r2SCAN meta-GGA run on CuTa2O6 (P-1) (remark: without LO-TO splitting) finished: maximum zone-center phonon frequency (no LO-TO splitting) = 875 1/cm
r2SCAN+rVV10 run on Rb2S2 (Immm) (remark: without LO-TO splitting) finished: maximum zone-center phonon frequency (no LO-TO splitting) = 481 1/cm
r2SCAN meta-GGA run on tetragonal W5Si3 (remark: without LO-TO splitting) finished: maximum zone-center phonon frequency (no LO-TO splitting) = 473 1/cm
r2SCAN+U run on HfVO4 (P2/c) (remark: without LO-TO splitting) finished: maximum zone-center phonon frequency (no LO-TO splitting) = 792 1/cm
r2SCAN meta-GGA run on Ba2CdUO6 (Fm-3m) (remark: has imaginary modes; without LO-TO splitting) finished: maximum zone-center phonon frequency (no LO-TO splitting) = 765 1/cm
r2SCAN meta-GGA run on CsSb2F7 (C2/c) (remark: without LO-TO splitting) finished: maximum zone-center phonon frequency (no LO-TO splitting) = 561 1/cm
r2SCAN meta-GGA run on CaCuGeO4·H2O (P21/c) (remark: without LO-TO splitting) finished: maximum zone-center phonon frequency (no LO-TO splitting) = 3336 1/cm
r2SCAN meta-GGA run on CsZnH3 (P21/c) (remark: without LO-TO splitting) finished: maximum zone-center phonon frequency (no LO-TO splitting) = 1687 1/cm
r2SCAN+rVV10 run on Ba4OSe2S (Imma) (remark: has imaginary modes; without LO-TO splitting) finished: maximum zone-center phonon frequency (no LO-TO splitting) = 239 1/cm
r2SCAN+U run on CaMgCoF6 (P-31c) (remark: without LO-TO splitting) finished: maximum zone-center phonon frequency (no LO-TO splitting) = 525 1/cm
r2SCAN+U run on RbFeCr2O8 (Pnma) (remark: without LO-TO splitting) finished: maximum zone-center phonon frequency (no LO-TO splitting) = 1059 1/cm
r2SCAN meta-GGA run on LiF (Fm-3m) (remark: without LO-TO splitting) finished: maximum zone-center phonon frequency (no LO-TO splitting) = 319 1/cm; vs observed: highest zone-centre phonon 305.2 cm⁻¹
r2SCAN+rVV10 run on Sr8Sb4OF2 (I4/mmm) (remark: has imaginary modes; without LO-TO splitting) finished: maximum zone-center phonon frequency (no LO-TO splitting) = 323 1/cm
r2SCAN+rVV10 run on CuMg2InSe4 (Cm) (remark: without LO-TO splitting) finished: maximum zone-center phonon frequency (no LO-TO splitting) = 322 1/cm
r2SCAN+rVV10 run on Sn3GeTe4 (R3m) (remark: without LO-TO splitting) finished: maximum zone-center phonon frequency (no LO-TO splitting) = 135 1/cm
r2SCAN+rVV10 run on antiperovskite Ba3SnO (remark: has imaginary modes; without LO-TO splitting) finished: maximum zone-center phonon frequency (no LO-TO splitting) = 176 1/cm